Q: What does r2SCAN+rVV10 give for orthorhombic ScNiSn [Pnma]?
A: The formation energy is -0.67 eV per atom.

Q: What does r2SCANh give for monoclinic Cu2HgIn2S5 [Cm]?
A: The formation energy is -0.59 eV per atom.

Q: What does r2SCAN+rVV10 give for trigonal ordered GaGe0.5Si0.5Sb [P3m1]?
A: The formation energy is -0.02 eV per atom.

Task: estimate the DFT-r2SCAN result for orthorhombic Sr2Au3Cd5 [Cmc21].
Answer: formation energy -0.47 eV per atom

Q: What does r2SCAN+rVV10 give for tetragonal LaPdSb2 [P4/nmm]?
A: The formation energy is -0.99 eV per atom.

Q: What does DFT-r2SCAN give for NbNi15Si24 [P3m1]?
A: The formation energy is -0.32 eV per atom.

Q: What does DFT-r2SCAN give for orthorhombic YW15Rh48 [Fmm2]?
A: The formation energy is -0.30 eV per atom.

Q: What does DFT-r2SCAN give for Rh2Sn [Pnma]?
A: The formation energy is -0.37 eV per atom.

Q: What does DFT-r2SCAN give for half-Heusler YNiBi [F-43m]?
A: The formation energy is -0.76 eV per atom.

Task: estimate the DFT-r2SCAN result for α-Zn3(PO4)2 [C2/c].
Answer: formation energy -2.13 eV per atom
Experiment gives Zn3(PO4)2 (monoclinic) a formation enthalpy of -2900 kJ/mol, or -2.312 eV/atom.

Q: What does DFT-r2SCAN give for cubic Mn7Fe [Im-3m]?
A: The formation energy is 0.05 eV per atom.

Task: estimate the DFT-r2SCAN result for La2Ti3O9 [Pmmm].
Answer: formation energy -3.55 eV per atom

Task: estimate the r2SCAN+rVV10 result for tetragonal AgHg24Zn7Se32 [I-42m].
Answer: formation energy -0.34 eV per atom

Q: What does DFT-r2SCAN give for Mg3GaN [Pm-3m]?
A: The formation energy is -0.45 eV per atom.

Q: What does r2SCANh give for TcCd11As24 [C222]?
A: The formation energy is -0.10 eV per atom.

Task: estimate the DFT-r2SCAN result for monoclinic CdInF5 [C2/c].
Answer: formation energy -2.63 eV per atom

Q: What does r2SCAN+rVV10 give for monoclinic NiGa15Bi8P8 [C2]?
A: The formation energy is -0.17 eV per atom.

Task: estimate the DFT-r2SCAN result for B2 PdCu [Pm-3m].
Answer: formation energy -0.12 eV per atom
Experimentally, PdCu (Pm-3m) has a formation enthalpy of -25.3 kJ/mol.

Task: estimate the r2SCAN+rVV10 result for monoclinic Ta2PdSe4S2 [C2/m].
Answer: formation energy -0.85 eV per atom

Task: estimate the DFT-r2SCAN result for MgHfN2 [R-3m] (no spin).
Answer: formation energy -1.67 eV per atom

Q: What does DFT-r2SCAN give for orthorhombic HfTi3N [Pmn21]?
A: The formation energy is -0.84 eV per atom.

Task: estimate the r2SCAN+U result for Ca3ScGaSi3O12 [Ia-3].
Answer: formation energy -3.31 eV per atom

Q: What does r2SCAN+rVV10 give for monoclinic Ni2CrTe3 [P21/m]?
A: The formation energy is -0.23 eV per atom.

Q: What does DFT-r2SCAN give for Sc6TeSe5 [C2/m]?
A: The formation energy is -1.71 eV per atom.